Task: estimate the SevenNet-0 (machine-learned potential) result for rhombohedral WCrCN (R3m) (remark: without LO-TO splitting).
Answer: highest-frequency Γ mode without LO–TO splitting 626 cm^-1

Task: estimate the r2SCAN meta-GGA result for tetragonal ordered In0.5Al0.5Sb (P-4m2) (+1.6% uniaxial strain along [001]) (remark: without LO-TO splitting).
Answer: highest-frequency Γ mode without LO–TO splitting 312 cm^-1

Q: What does PET-MAD-S 1.6 (machine-learned potential) give for orthorhombic WVCN (Pmn21) (remark: without LO-TO splitting)?
A: The highest-frequency Γ mode without LO–TO splitting is 739 cm^-1.

Q: What does DFT-LDA give for cubic Na2O (Pn-3m) (at 2 GPa) (remark: without LO-TO splitting)?
A: The highest-frequency Γ mode without LO–TO splitting is 509 cm^-1.

Q: What does SevenNet-l3i5+D3(BJ) (machine-learned potential) give for trigonal ordered AlTe0.25Se0.5S0.25 (P3m1) (remark: without LO-TO splitting)?
A: The highest-frequency Γ mode without LO–TO splitting is 513 cm^-1.

Q: What does GFN1-xTB (tight binding) give for orthorhombic ordered Sn0.5Ge0.5 (Pmma) (+1.5% shear strain between [100] and [010]) (remark: without LO-TO splitting)?
A: The highest-frequency Γ mode without LO–TO splitting is 227 cm^-1.

Q: What does DFT (PBE) give for rhombohedral InBN2 (R3m) (at 8 GPa) (remark: without LO-TO splitting)?
A: The highest-frequency Γ mode without LO–TO splitting is 1170 cm^-1.

Task: estimate the PET-OMat-S (machine-learned potential) result for rhombohedral ordered HgS0.6Te0.4 (R3m) (remark: without LO-TO splitting).
Answer: highest-frequency Γ mode without LO–TO splitting 251 cm^-1

Q: What does DFT (PBEsol) give for trigonal Sc3Ga5BAl3N12 (P31m) (-2% biaxial strain in the (10-10) plane) (remark: without LO-TO splitting)?
A: The highest-frequency Γ mode without LO–TO splitting is 827 cm^-1.

Task: estimate the r2SCAN meta-GGA result for wurtzite CdSe (remark: without LO-TO splitting).
Answer: highest-frequency Γ mode without LO–TO splitting 185 cm^-1

Q: What does r2SCAN meta-GGA give for rhombohedral InCdScO4 (R3m) (at 7.5 GPa) (remark: without LO-TO splitting)?
A: The highest-frequency Γ mode without LO–TO splitting is 635 cm^-1.

Task: estimate the DFT (PBE) result for rock-salt InN (Fm-3m) (remark: without LO-TO splitting).
Answer: highest-frequency Γ mode without LO–TO splitting 265 cm^-1
As measured, InN (F-43m) has a highest zone-centre phonon of 457 cm⁻¹ (film, Raman scattering).

Task: estimate the PET-OMat-S (machine-learned potential) result for tetragonal GeBiGaS4 (I-4m2) (remark: without LO-TO splitting).
Answer: highest-frequency Γ mode without LO–TO splitting 253 cm^-1

Q: What does DFT (PBE) give for orthorhombic AlCoMoTi (Pmmm) (-3% biaxial strain in the (010) plane) (remark: without LO-TO splitting)?
A: The highest-frequency Γ mode without LO–TO splitting is 440 cm^-1.

Task: estimate the DFT (PBEsol) result for cubic Ti4C3N (Pm-3m) (remark: without LO-TO splitting).
Answer: highest-frequency Γ mode without LO–TO splitting 605 cm^-1

Task: estimate the PET-OMAD-S+D3(BJ) (machine-learned potential) result for orthorhombic BiSbTe3 (Pmc21) (remark: without LO-TO splitting).
Answer: highest-frequency Γ mode without LO–TO splitting 155 cm^-1
Measurements on BiSbTe3 (alloy, R-3m) find a highest zone-centre phonon of 155.5 cm⁻¹ (Raman).